When Cs4BeSb2 (#166) is calculated with HSE06, the calculated min. direct gap is 1.799 eV.
We ran vdW-DF2 on BiGaO2S (#99) and found that its calculated min. direct gap is 1.698 eV.
When InAlB2P4 (#25) (under an applied pressure of 2.5 GPa) is calculated with r2SCAN, the calculated min. direct gap is 0.646 eV.
We ran r2SCAN+D3(BJ) on CS2 (#64) (under an applied pressure of 1.5 GPa) and found that its calculated min. direct gap is 2.839 eV.
When Sn3SeS5 (#156) (+1.5% (0001) biaxial strain, out-of-plane dimension fixed) is calculated with vdW-DF-cx, the calculated min. direct gap is 1.191 eV.
When Be4IrIn (#216) (with the lattice vectors of Be4IrAl) is calculated with HSE06, the calculated min. direct gap is 1.547 eV.
We ran HSE06 on MgCdZn3O5 (#160) and found that its calculated min. direct gap is 2.026 eV.
When Be2C3 (Pnnm) (+2.4% uniaxial strain along [010]) is calculated with HSE06, the calculated min. direct gap is 3.032 eV.
When Hf2PtSe6 (#148) (with the lattice vectors of Hf2ZrSe6) is calculated with rVV10, the calculated min. direct gap is 0.951 eV.
We ran PBEsol on In4Al3P6Sb (#8) (shear strain of +4.5% between the [001] and [010] directions) and found that its calculated min. direct gap is 0.927 eV.
When Mg4ZnO5 (R-3m) (+1.6% biaxial strain in the (0001) plane, other dimensions held) is calculated with r2SCAN, the calculated min. direct gap is 4.039 eV.
We ran HSE06 on ZnCN2 (#122) (under an applied pressure of 2 GPa) and found that its calculated min. direct gap is 5.326 eV.
We ran GW (G0W0 from PBEsol) on CdY4Se7 (#8) (with the lattice vectors of MgY4Se7) and found that its calculated min. direct gap is 1.937 eV.
We ran PBEsol on SrNa2SiTe4 (#121) and found that its calculated min. direct gap is 0.994 eV.
We ran r2SCAN on BaSr2CaSe4 (#65) (+1.5% (010) biaxial strain, out-of-plane dimension fixed) and found that its calculated min. direct gap is 2.531 eV.
When In2GaAs2P (#8) is calculated with PBEsol (remark: doubtful: the gap is so narrow that the bands may be crossed or inverted), the calculated min. direct gap is 0.102 eV.
When Cu4SnSiS6 (#8) is calculated with LDA, the calculated min. direct gap is 0.404 eV. Experiment gives Cu2Sn0.5Si0.5S3 (alloy, Cc) a band gap of 1.4 eV.
We ran HSE06 on AgVF6 (#12) (+1% axial strain in the [010] direction) and found that its calculated min. direct gap is 2.120 eV.
When Cs2CdZnP2 (#187) is calculated with N12-SX, the calculated min. direct gap is 0.941 eV.
We ran MN15 on BaPb3O4 (#107) (+1.5% [100] uniaxial strain, lateral dimensions fixed) and found that its calculated min. direct gap is 4.491 eV.
When In2Al5As4Sb3 (#160) is calculated with LC-ωPBE, the calculated min. direct gap is 4.867 eV.
When GeInSbSe (P3m1) (on the lattice of GeGaSbSe) is calculated with B3PW91, the calculated min. direct gap is 1.162 eV.
When GeSe (Cmc21) (on the lattice of SiSe) is calculated with rev-vdW-DF2, the calculated min. direct gap is 0.783 eV. In the lab, unstrained GeSe (Pnma) shows a smallest direct gap of 1.15 eV (single crystal, room-temperature absorption).
We ran HSE06 on SnB2Se4 (#97) and found that its calculated min. direct gap is 2.662 eV.
When GaBNP (#156) (under an applied pressure of 4 GPa) is calculated with r2SCAN-L, the calculated min. direct gap is 0.741 eV.
We ran DD-RSH-CAM on 3R-CuAlO2 (-3% isotropic strain within the (11-20) plane) and found that its calculated min. direct gap is 5.028 eV.
We ran WC on MgPb2Sn2Te5 (#44) and found that its calculated min. direct gap is 0.535 eV.
We ran DD-r2SCANH on Rb2HfCl2I4 (#12) and found that its calculated min. direct gap is 4.490 eV.
When La3YO8 (#8) (with the lattice vectors of YLu3O8) is calculated with r2SCAN+D3(BJ), the calculated min. direct gap is 4.322 eV.
We ran MS0 on AlGaSe5 (I-4) and found that its calculated min. direct gap is 2.151 eV.
When YAlO2S (#99) is calculated with HSE06, the calculated min. direct gap is 4.681 eV.
When Cd2SnSiP4 (#82) (-2.4% isotropic strain within the (110) plane) is calculated with HISS+SOC, the calculated min. direct gap is 2.187 eV.